Compound  Symmetry  System  Method  Remark  Result  experiment
FrTl2TaO4  I-42m  -  HISS  -  calculated band-gap energy 2.17 eV  -
ordered Mg0.25Cd0.25Zn0.5Te0.75S0.25  Cm, No. 8  -  r²SCAN  doubtful  direction-averaged optical dielectric constant 6.621; isotropically averaged refractive index n(λ → ∞) 2.573  -
Al5NiRu4  P4/mmm, No. 123  -  r²SCAN  -  intrinsic resistivity at 300 K 11.1 μΩ-cm  -
BaCO3  R3m  -  r²SCAN  -  atomic volume 14.9 Å3/atom  BaCO3 (Pnma): volume = 15.19 Å³/atom (diffraction)
Rb2NaP  P63/mmc  -1.5% biaxial strain in the (0001) plane  DFT-LDA  -  E_strained − E_unstrained 1.839 meV atom⁻¹; average in-plane stress (tensile positive) -0.647 GPa  -
Al2IrCu3Ta2  P4mm, No. 99  lattice parameters set to Ta2Ru3IrAl2 values  GGA-PBEsol  -  density of states within about 0.2 eV of the Fermi energy 0.607 states/eV per atom  -
Mn2La2O3Te2  I4/mmm, No. 139  (100) in-plane biaxial strain of -2.4%, no out-of-plane cell relaxation  GGA-PBEsol  -  highest spin magnetic moment among all atomic sites 3.634 μ_B; E_strained − E_unstrained 11.96 meV atom⁻¹; average in-plane stress (tensile positive) -4.533 GPa  -
In2Ni  Fm-3m, No. 225  +2% (001) biaxial strain  GGA-PBEsol  -  softest optical mode frequency at q = 0 (negative if unstable) 127.3 cm^-1  -
Pd3Cu2  R-3m  at 8 GPa  EAM (force field)  without LO-TO splitting  maximum zone-center phonon frequency (no LO-TO splitting) 254 cm^-1  -
BiInO2  P63/mmc, No. 194  -  r²SCAN  -  formation energy from the elements -1.35 eV/atom  -
Ca3PBrI2  Pm, No. 6  -  DFT-LDA  -  CBM effective mass 0.36 mₑ  -
Cs6OPo2  P-3m1, No. 164  -  r²SCAN  -  ε(0) 10.3  -
Ru9W2Mo  P-3m1, No. 164  -  HSE  -  formation energy from the elements -0.02 eV/atom  -
YLaCd4  F-43m, No. 216  -  r2SCAN+SOC  -  density of states within about 0.2 eV of the Fermi energy 0.714 states/eV per atom  -
rocksalt indium nitride  -  [110]–[001] shear strain: +2.25%  r2SCAN+D3(BJ)  -  E_strained − E_unstrained 2.703 meV atom⁻¹; τ 3.069 GPa  -
Mg2TaTi  P4/mmm, No. 123  -  r2SCAN+rVV10  -  atomic volume 19.0 Å3/atom  -
Al2BaC2  P-3m1, No. 164  lattice parameters set to SrAl2C2 values  r2SCAN+D3(BJ)  -  density of states within about 0.2 eV of the Fermi energy 0.143 states/eV per atom  -
RhRu  Pm-3m  -  r²SCAN  -  magnetic moment per atom 1.20 μB per atom  -
RhCo3As4  Pm, No. 6  -  r2SCAN+rVV10  -  calculated band-gap energy 0.00 eV  -
ytterbium oxychloride  R-3m, No. 166  -  rVV10  doubtful: two programs disagree under rVV10; without LO-TO splitting  maximum zone-center phonon frequency (no LO-TO splitting) 435 cm^-1  -
MnLiSb  P4/nmm, No. 129  -  GGA-PBEsol  not the ground state  magnetic moment per atom 1.29 μB per atom  -
manganese(III) fluoride  Pm-3m, No. 221  -  GGA-PBEsol  -  softest optical mode frequency at q = 0 (negative if unstable) 186.2 cm^-1  -
AlSc5N6  P2/m, No. 10  -  GGA-PBEsol  -  atomic volume 10.7 Å3/atom  -
ordered Ga0.6Al0.4P0.4Sb0.6  R3m, No. 160  [11-20]–[1-100] shear strain: +2.25%  GGA-PBEsol  -  softest optical mode frequency at q = 0 (negative if unstable) 34.48 cm^-1  -